rhombohedral ZrPbO3 in R3c, no. 161 by HSE06 → calculated band-gap energy 4.13 eV
SnZnPb3Ge4O14 in P1, no. 1 by a hybrid's calculation of manganese's light (HSE06 ΔSCF on r2SCAN+U's structure, scaled to measurement) → Mn²⁺ emission energy 1.73 eV
AuCsAs4O6 in P6/mmm, no. 191 by vdW-DF3-opt2 → cell volume per atom 18.9 Å³ per atom
Cu13Sr2Ba2(0001) surface in R-3m, no. 166 by PBE → vacuum work function 2.13 eV
GaAs with 38% AlAs, doped with 10^20.5 cm⁻³ Zn, grown at 900 °C with anion share 0.7 by r2SCAN → log10 of the hole concentration in cm⁻³ 20.50, acceptor energy level 0.0457 eV, solute supersaturation Δμ -0.0434 eV
ZrGaS(001) surface in P4/nmm, no. 129 by r2SCAN+rVV10 → vacuum work function 4.92 eV
Zn2IrNi2(100) surface in C2/m, no. 12 by r2SCAN (remark: on the first side of (100), C next to Ir, H to Ir and Ni) → energy of dissociatively adsorbed CH4 with adjacent fragments, using the r²SCAN functional -0.19 eV
C15 Al2Ca in Fd-3m, no. 227 by PBE → net magnetic moment μ 0.00 μB/atom